| Formula | Symmetry | expt. | Functional | Mean atomic volume [A^3/atom] |
|---|---|---|---|---|
| zinc-blende ZnSe | F-43m | volume 22.55 Å³/atom (diffraction) | PBEsol | 22.3 |
| CoTiO3 (cobalt(II) titanate) | R-3 | volume 10.27 Å³/atom (diffraction) | PBEsol | 10.0 |
| NiAu | C2/m | - | CHGNet 0.3.0 (machine-learned potential) | 14.5 |
| Ni6PGa2 | P-62m | - | PBE | 11.8 |